DFT results

NaSr2SiBr [P4mm]; r2SCAN+D3(BJ); computed band gap: 0.00 eV
tetragonal W3SO12 [P4mm], under an applied pressure of 4 GPa; PBE0@PBE; computed band gap: 3.07 eV
tetragonal RbNa2Fe2F7 [I4/mmm]; PBE+U; volume: 14.8 Å³/atom
tetragonal CaCu2Si2 [I4/mmm], under an applied pressure of 6 GPa; LDA; density of states within about 0.2 eV of the Fermi level: 0.290 states/eV per atom
3C-aluminum nitride, under an applied pressure of 3 GPa; r2SCAN (remark: doubtful); hole mass (harmonic mean over directions): 0.693 m_e
orthorhombic NiP (nickel monophosphide) [Cmcm]; PBE; computed band gap: 0.00 eV
SbI3 (antimony triiodide), 2D sheet, strained +0.8% along both in-plane axes; r2SCAN; electron affinity: 3.98 eV
cubic CuAg3Cl4 [P-43m]; r2SCAN+D3(BJ); volume: 24.3 Å³/atom
NaLi3H4 [Pmmm], -0.75% biaxial strain in the (100) plane; PBE; computed band gap: 3.37 eV
trigonal GeBi2Sb2Te7 [P-3m1], ε_biax = +1.5% in the (0001) plane; rev-vdW-DF2; computed band gap: 0.18 eV
cubic Cu2O (cuprous oxide) [Pn-3m], uniaxially strained by +4.5% along [110], zero transverse strain; PBE; energy relative to the unstrained cell: 9.660 meV/atom; uniaxial stress, positive in tension: 4.912 GPa
rhombohedral ZnGePAs [R3m], ε_biax = +1% in the (0001) plane; vdW-DF-cx; density of states within about 0.2 eV of the Fermi level: 0.226 states/eV per atom; mean Fermi velocity: 4.270 10⁵ m/s
RuCo2NiSi8 [Pmmm], +0.75% biaxial strain in the (001) plane; GFN1-xTB (tight binding); volume: 14.7 Å³/atom
cubic YF3 (yttrium fluoride) [Fm-3m], constrained to the BiF3 lattice; PBE; hole mass (harmonic mean over directions): 2.815 m_e
tetragonal Lu2YAlO6 [I4/m]; MACE-MPA-0 (machine-learned potential); volume: 12.1 Å³/atom
trigonal In2Ga2SSe3 [P3m1]; PBE+D3(BJ); electron effective mass: 0.10 m_e
orthorhombic ordered Hf0.75Zr0.25O2 [Pmm2], under biaxial strain of +2.4% in the (100) plane, other dimensions fixed; PBE; electron effective mass: 1.13 m_e
TaTi3Si4 [Pmmm], -0.8% uniaxial strain along [100]; PET-OMAD-S (machine-learned potential); energy relative to the unstrained cell: 0.321 meV/atom; uniaxial stress, positive in tension: -0.876 GPa
monoclinic GeSi2N4 [Cc]; PBEsol; shortest distance from N to its first shell of neighbours: 1.722 Å; longest distance from N to its first shell of neighbours: 1.846 Å
tellurium-I, uniaxial strain ε = -0.5% along [1-100]; SevenNet-0+D3(BJ) (machine-learned potential) (remark: doubtful: this method may have relaxed the cell to another structure than the given one); volume: 31.0 Å³/atom [experimental value: unstrained Te (P3121): volume = 33.99 Å³/atom (diffraction)]
wurtzite aluminum antimonide; GW (G0W0 from PBEsol); computed smallest direct gap: 1.642 eV [experimental value: AlSb (F-43m): smallest direct gap = 2.22 eV (single crystal, 300 K, p-type, electroreflectance)]
orthorhombic ZrTa3Si4 [Pmm2]; LDA; density of states within about 0.2 eV of the Fermi level: 0.445 states/eV per atom
RhCo [R-3m]; MACE-MPA-0 (machine-learned potential); volume: 12.9 Å³/atom
tetragonal PbZrO2Se [P4mm], ε_biax = -1% in the (100) plane; PET-OMAD-S (machine-learned potential); volume: 18.9 Å³/atom
monoclinic tungsten diphosphide; PBEsol; formation energy: -0.48 eV/atom
trigonal Cd3Se2Te [P-3m1]; PBE+D3(BJ); density of states within about 0.2 eV of the Fermi level: 0.229 states/eV per atom; shear modulus (Hill average): 27.89 GPa; Young's modulus (Hill average): 72.75 GPa; elastic constant C11: 96.25 GPa; elastic constant C12: 42.51 GPa; elastic constant C13: 46.70 GPa
GeSi3 [P-4m2]; GFN1-xTB (tight binding); volume: 22.6 Å³/atom
2H delafossite copper aluminum oxide, ε_biax = -1.2% in the (0001) plane; r2SCAN (remark: without LO-TO splitting); highest zone-center phonon: 878 cm-1 [experimental value: unstrained CuAlO2 (delafossite, R-3m): highest zone-centre phonon = 767 cm⁻¹ (powder, Raman spectroscopy)]
4H-tin diselenide, under biaxial strain of -4.5% in the (0001) plane, other dimensions fixed; PBE+D3(BJ); energy relative to the unstrained cell: 47.98 meV/atom; mean in-plane stress, positive in tension: -7.380 GPa
trigonal ordered In0.5Al0.5Sb [P3m1], P3m1 ordering, 17% unlike pairs; PET-MAD-S 1.6 (machine-learned potential); energy relative to the P3m1 order with 33% unlike pairs: -0.536 meV/atom
NbWTi2O8 [Cm], +0.5% biaxial strain in the (001) plane; WC; density of states within about 0.4 eV of the Fermi level: 0.216 states/eV per atom
orthorhombic HfCr3N4 [Cmmm]; PBE; density of states within about 0.2 eV of the Fermi level: 0.371 states/eV per atom; spin polarisation near the Fermi level: 30.49 %; largest spin moment on one atom: 2.600 μB